Benchmark for SmIr2Si2 (I4/mmm)

Lattice constant a
- calculated, GGA-PBEsol: 4.061 Å
- expt.: 4.067 Å (low-temperature phase, ThCr2Si2 type, 300 K, powder XRD)

Lattice constant c
- calculated, GGA-PBEsol: 10.09 Å
- expt.: 10.018 Å (low-temperature phase, ThCr2Si2 type, 300 K, powder XRD)